First-principles data

Task: estimate the MS-PBEl result for InGa₅Te₃Se₃ in Cm, No. 8.
Answer: calculated direct band gap 1.300 eV

Q: What does AM05 give for the Sr₄BiTe₂Br (100) surface in I4/mmm, No. 139 (13.2 Å film)?
A: The calculated direct band gap is 1.451 eV.

Q: What does HSE06 hybrid DFT give for the BaCu₂Sb₂Se₆ (010) surface in P-1, No. 2 (20.4 Å film)?
A: The calculated direct band gap is 1.336 eV.

Q: What does HSE12 give for the (001) surface of LaBiO4 in C2/c (6.2 Å film)?
A: The calculated direct band gap is 2.958 eV.

Q: What does HSEsol+SOC give for PtSnSe in Pca2₁, No. 29?
A: The calculated direct band gap is 0.834 eV and the hole conductivity effective mass (directional harmonic mean) is 0.373 m0.

Q: What does TM give for the FrCuO₂ (100) surface in Cmcm, No. 63 (13.7 Å film)?
A: The calculated direct band gap is 1.294 eV.

Task: estimate the HISS result for the (001) surface of Ca3TaN3 in Cmcm (10.2 Å film).
Answer: calculated direct band gap 1.254 eV

Task: estimate the HSE06 hybrid DFT result for orthorhombic perovskite BiInO₃ in Pna2₁, No. 33.
Answer: calculated direct band gap 4.364 eV

Task: estimate the HSE06+D3 result for InSe3 in P1.
Answer: calculated direct band gap 1.651 eV

In experiments on TeO2 (alpha-TeO2 (paratellurite), P41212), the smallest direct gap is 3.79 eV (powder, diffuse reflectance spectroscopy).
Task: estimate the HISS result for TeO₂ in Ima2, No. 46.
Answer: calculated direct band gap 4.723 eV

Task: estimate the DFT (PBEsol) result for the KZnP (11-20) surface in P-6m2, No. 187 (8.1 Å film).
Answer: calculated direct band gap 1.223 eV

Q: What does TASK give for the (010) surface of Sr2CaP4 in Fdd2 (12.8 Å film)?
A: The calculated direct band gap is 1.600 eV.

Task: estimate the r²SCAN+D4+SOC result for the LaOH (11-20) surface in R-3m, No. 166 (6.0 Å film).
Answer: calculated direct band gap 3.118 eV

Q: What does HSE06 hybrid DFT give for a thin (110)-oriented layer of La₃CuO₆ (about 10 Å thick (on the ordered crystal's own axes), with Se for the outermost O)?
A: The calculated direct band gap is 1.258 eV.

Task: estimate the HSE06 hybrid DFT result for the LiSb₃O₄Cl₂ (110) surface in Amm2, No. 38 (7.5 Å film).
Answer: calculated direct band gap 3.729 eV

Q: What does DFT (PBEsol) give for the Rb₂PdSSe (100) surface in Cmc2₁, No. 36 (3.7 Å film)?
A: The calculated direct band gap is 0.815 eV.

Task: estimate the HSE06 hybrid DFT result for the Cs₂BeO₂ (010) surface in C2/m, No. 12 (5.9 Å film).
Answer: calculated direct band gap 2.814 eV

Task: estimate the HSE06 hybrid DFT result for the YInV₂O₈ (100) surface in I-4m2, No. 119 (10.5 Å film).
Answer: calculated direct band gap 4.259 eV

Q: What does r2SCAN meta-GGA give for the K₄H₃F (100) surface in I4/mmm, No. 139 (11.0 Å film)?
A: The calculated direct band gap is 3.727 eV.

Task: estimate the DFT-LDA result for CaAl₂Te₄ in I422, No. 97.
Answer: calculated direct band gap 1.376 eV

Q: What does HISS give for the YHOSe (100) surface in P2₁/m, No. 11 (10.3 Å film)?
A: The calculated direct band gap is 4.005 eV.

Q: What does HSE06 hybrid DFT give for the NaTaN₂ (110) surface in I-42d, No. 122 (7.5 Å film)?
A: The calculated direct band gap is 2.118 eV.

Task: estimate the HSE06 hybrid DFT result for the (10-10) surface of CaSb in P63/mmc (8.2 Å film).
Answer: calculated direct band gap 0.980 eV

Task: estimate the HSE06+D3 result for a two-dimensional crystal of Sn₂PtS₆ in R-3, No. 148 (1 layer).
Answer: calculated direct band gap 3.114 eV